{"formula": "trigonal GaTaW8Se3S15", "sg": "P-3m1", "xc": "r²SCAN+rVV10", "cell volume per atom [Å^3/atom]": 19.5}
{"formula": "orthorhombic NaNiSn", "sg": "Pnma", "case": "(101) facet", "xc": "RPBE", "remark": "relaxed again to a volume 9% larger than its try's", "oxygen adsorption energy calculated with the RPBE functional [eV]": -0.05, "DFT-RPBE CO adsorption energy [eV]": -1.60, "DFT-RPBE adsorption energy of atomic oxygen minus that of CO [eV]": 1.55}
{"formula": "ZrNbC2", "sg": "P63/mmc", "case": "(11-28) surface", "xc": "r²SCAN", "surface energy [J m⁻²]": 2.43}
{"formula": "monoclinic LiCuO2", "sg": "C2/m", "xc": "HSEsol", "theoretical minimum direct band gap [eV]": 2.85, "density [g cm⁻³]": 4.73, "energy relative to competing phases [meV atom⁻¹]": 20}
{"formula": "cubic Rb8PdI6", "sg": "Pm-3m", "xc": "r²SCAN+rVV10", "cell volume per atom [Å^3/atom]": 44.0}
{"formula": "tetragonal LiMgNi2Al3", "sg": "I4mm", "xc": "r²SCAN", "shear elastic modulus [GPa]": 44, "Young's modulus [GPa]": 107}
{"formula": "trigonal Pb2Ti12W6N21", "sg": "P-3", "case": "(0001) facet", "xc": "r²SCAN", "surface energy [J m⁻²]": 0.04}
{"formula": "matlockite-type neodymium oxide chloride", "xc": "r²SCAN0", "remark": "4f levels left out", "theoretical minimum direct band gap [eV]": 7.16, "lab value": "NdOCl (P4/nmm): band gap = 4.57 eV (nanostructure)"}
{"formula": "Bi24O37", "sg": "P1", "xc": "r²SCAN", "total magnetic moment per atom [μ_B/atom]": 0.00}
{"formula": "tetragonal K2MgSiS4", "sg": "I-42m", "xc": "r²SCAN+rVV10, with faces that a learned potential relaxed and DFT didn't", "5 nm particle formation energy from slabs optimized with a machine learning potential rather than DFT [eV atom⁻¹]": -1.301}
{"formula": "rhombohedral Ba3Y4O9", "sg": "R3", "xc": "HSE06", "theoretical minimum direct band gap [eV]": 5.12, "lab value": "band gap = 5.59 eV (powder, diffuse reflectance)"}
{"formula": "cubic Si4CS6", "sg": "F-43m", "xc": "r²SCAN+rVV10", "total magnetic moment per atom [μ_B/atom]": 0.00}
{"formula": "Y3Sc3MoSb2", "sg": "P-62m", "xc": "r²SCAN", "ΔHf [eV atom⁻¹]": -0.71}
{"formula": "Ti3V2Si3", "sg": "P63/mcm", "xc": "r²SCAN", "compression modulus [GPa]": 161}
{"formula": "tetragonal La2Bi", "sg": "I4/mmm", "case": "(001) facet", "xc": "r²SCAN+rVV10", "workfunction [eV]": 2.44}
{"formula": "Al6C3N2", "sg": "R-3m", "xc": "HSE06", "theoretical band-gap energy [eV]": 0.44}
{"formula": "trigonal Zr18SnAs9Te17", "sg": "P3m1", "xc": "r²SCAN", "shear elastic modulus [GPa]": 14, "Young's modulus [GPa]": 37}
{"formula": "La2Rh4Pb3", "sg": "Cmce", "case": "(021) surface", "xc": "r²SCAN+rVV10", "workfunction [eV]": 3.26}
{"formula": "monoclinic PaOI3", "sg": "C2/m", "xc": "r²SCAN+rVV10", "shear elastic modulus [GPa]": 12, "Young's modulus [GPa]": 30}
{"formula": "orthorhombic Al2PuN3", "sg": "Cmc2_1", "xc": "r²SCAN", "total magnetic moment per atom [μ_B/atom]": 0.83}
{"formula": "cubic Nb3W5", "sg": "Im-3m", "xc": "r²SCAN", "degree of elongation of the equilibrium particle shape": 1, "flatness of the Wulff construction": 1, "area-averaged γ of the equilibrium crystal shape (ECS) [J m⁻²]": 3.22, "energy of formation of a 5 nm nanocrystal [eV atom⁻¹]": 0.367, "Wulff shape sphericity Ψ": 0.96}
{"formula": "Ba2AlSbS5", "sg": "Pnma", "xc": "HSEsol", "total magnetic moment per atom [μ_B/atom]": 0.00}
{"formula": "tetragonal BaBeTe2", "sg": "I-42d", "xc": "r²SCAN", "theoretical minimum direct band gap [eV]": 1.37}
{"formula": "GdLu2Al5O12", "sg": "I41/acd", "xc": "HSE06", "theoretical minimum direct band gap [eV]": 6.28}
{"formula": "orthorhombic PbNb2Mo4S12", "sg": "Pnnm", "case": "(010) facet, against: TiO2", "xc": "band alignment (HSE06, as a correction to r²SCAN+rVV10)", "CBO with respect to rutile TiO2 (HSE06, lowest-energy surface) [eV]": 1.51, "HSE06 hole injection barrier from rutile TiO2 [eV]": -3.53, "HSE06 barrier height min(Φe, Φh) from TiO2 (rutile) [eV]": -3.53}
{"formula": "trigonal Co9Ni2Si26", "sg": "P-3m1", "xc": "r²SCAN", "total magnetic moment per atom [μ_B/atom]": 0.00}
{"formula": "tetragonal Li2Cd2PCl3", "sg": "P-4m2", "xc": "r²SCAN+rVV10", "cell volume per atom [Å^3/atom]": 22.9}
{"formula": "Pd5Cu2Ga", "sg": "P4/mmm", "case": "(111) surface", "xc": "r²SCAN", "surface energy [J m⁻²]": 1.64}
{"formula": "tetragonal B2AsP", "sg": "P-4m2", "xc": "r²SCAN+rVV10", "cell volume per atom [Å^3/atom]": 12.6}
{"formula": "triclinic Ca3BiCuTi3O12", "sg": "P1", "xc": "r²SCAN", "highest magnetic moment on any atom [μB]": 1.00, "saturation magnetization [T]": 0.00, "magnetic energy difference ΔE = E_other − EFM (lowest-energy other order) [meV per magnetic atom]": -43}
{"formula": "orthorhombic Ni8PdPt3Ir4O32", "sg": "Pmm2", "xc": "r²SCAN", "ΔHf [eV atom⁻¹]": -0.82}
{"formula": "tetragonal ZrTa3S2", "sg": "P4/nmm", "case": "NSP calculation", "xc": "vdW-DF3-opt2", "ΔHf [eV atom⁻¹]": -0.84}